Computed values

revPBE gives galena (PbS) a theoretical band gap of 0.55 eV. As measured, it has a band gap of 0.41 eV (bulk).
DFT-HSE06 gives Sr$_2$RuNbO$_6$ (strontium ruthenium niobium oxide) (space group P4/mcc) a theoretical band gap of 0.00 eV.
rev-vdW-DF2 predicts that Pt2SSeTe2 (space group Pm) has a theoretical band gap of 0.00 eV.
rev-vdW-DF2 predicts that NbZr$_3$O$_8$ (niobium zirconium oxide) (space group P$\bar{4}$m2) (at a pressure of 4.5 GPa) has a theoretical band gap of 0.00 eV.
HSE06@PBE gives SnSiC2 (space group P3m1) (-3% uniaxial strain along [0001], other dimensions held) a theoretical band gap of 1.55 eV.
DFT-r2SCAN predicts that In$_4$P$_3$As (space group Cm) has a theoretical band gap of 0.81 eV.
WC gives AuCuAs (gold copper arsenide) (space group P4/nmm) a theoretical band gap of 0.00 eV.
DFT-HSE06 predicts that In3GaP3Sb (space group Pm) (-1% uniaxial strain along [010]) (remark: doubtful: the step to a band edge, which was taken from another method's bands, may not hold here) has a theoretical band gap of 0.00 eV.
HSE06@PBE predicts that ZnCdAl$_4$O$_8$ (zinc cadmium aluminum oxide) (space group F$\bar{4}$3m) has a theoretical band gap of 4.95 eV.
HSE06@PBE gives YAlGa2N4 (space group I-4) a theoretical band gap of 3.21 eV.
DFT (LDA) predicts that cubic Ag2O (space group Pn-3m) (remark: doubtful: the gap is so narrow that the bands may be crossed or inverted) has a theoretical band gap of 0.11 eV. When it is measured, the band gap is 1.2 eV.
WC gives SrPbO$_3$ (strontium lead oxide) (space group I4/mcm) a theoretical band gap of 0.19 eV. Experiment gives SrPbO3 (Pnma) a band gap of 1.76 eV (optical).
DFT-PBEsol gives MgCdZnO$_3$ (magnesium cadmium zinc oxide) (space group P$\bar{3}$m1) (biaxially strained by +2% in the (11$\bar{2}$0) plane, cell otherwise fixed) a theoretical band gap of 0.78 eV.
DFT-HSE06 gives spinel MnO$_2$ (remark: not the ground state) a theoretical band gap of 3.03 eV. Measurements on MnO2 (pyrolusite, P42/mnm) find a band gap of 0.25 eV.
DFT (LDA) predicts that ScPb$_3$B$_3$ (scandium lead boride) (space group R3m) has a theoretical band gap of 0.00 eV.
DFT (LDA) gives Ge$_5$SiN$_8$ (space group I$\bar{4}$) (-2.4% isotropic strain within the (001) plane) a theoretical band gap of 2.68 eV.
DFT-PBEsol gives GeSb$_2$Se$_2$Te$_2$ (space group Imm2) (at a pressure of 0.5 GPa) a theoretical band gap of 0.00 eV.
DFT-PBEsol predicts that MgAl$_2$S$_2$Se$_2$ (space group I4$_1$md) (+1.2% isotropic strain within the (001) plane) has a theoretical band gap of 1.61 eV.
GW (G0W0@PBE) gives BaTiO3 (space group Pm) (+1.5% biaxial strain in the (001) plane, other dimensions held) a theoretical band gap of 3.22 eV. Experimentally, unstrained BaTiO3 (tetragonal, P4mm) has a band gap of 3.3 eV.
DFT-PBEsol gives ZnO (zinc oxide) (space group P6$_3$mc) a theoretical band gap of 0.55 eV. As measured, ZnO (phase not stated) has a band gap of 3.37 eV (bulk literature value).
HSE06@PBE gives SnGe$_3$Si$_2$N$_8$ (space group Pm) (+1.6% uniaxial deformation along [100]) a theoretical band gap of 3.54 eV.
DFT (LDA) gives TaNb$_4$N$_5$ (tantalum niobium nitride) (space group Amm2) (+0.8% isotropic strain within the (001) plane) a theoretical band gap of 0.00 eV.
DFT-r2SCAN gives HfSn$_3$S$_8$ (hafnium tin sulfide) (space group R$\bar{3}$m) (+1% isotropic strain within the (0001) plane) a theoretical band gap of 1.08 eV.
GW (G0W0@PBE) gives HgZnS2 (space group P3m1) a theoretical band gap of 0.92 eV.
DFT-HSE06 predicts that Sn$_2$CS$_2$ (space group I4/mmm) has a theoretical band gap of 0.00 eV.
HSE06@PBE predicts that cubic SrF$_2$ (+1% isotropic strain within the (110) plane) has a theoretical band gap of 9.01 eV.
DFT-r2SCAN predicts that HfZrCN (space group R3m) has a theoretical band gap of 0.00 eV.
DFT-HSE06 predicts that alpha-quartz SiO$_2$ (-2% isotropic strain within the (0001) plane) has a theoretical band gap of 7.79 eV. In the lab, unstrained SiO2 (quartz, P3121) shows a band gap of 9.0 eV (approximate).
DFT-PBE gives SrPbSn$_2$O$_6$ (strontium lead tin oxide) (space group I$\bar{4}$2m) (uniaxial strain ∥ [110]: -1.5%, transverse dimensions constant) a theoretical band gap of 1.44 eV.
DFT-PBEsol predicts that In$_3$Ga$_2$Sb$_5$ (indium gallium antimonide) (space group Cm) (+1.2% uniaxial deformation along [100]) has a theoretical band gap of 0.00 eV.
revPBE predicts that Ga$_2$Al$_3$P$_2$As$_3$ (space group Imm2) (-1% isotropic strain within the (100) plane) has a theoretical band gap of 1.44 eV.
revTPSS gives Hf$_2$ZrC$_3$ (hafnium zirconium carbide) (space group P2$_1$/m) a theoretical band gap of 0.00 eV.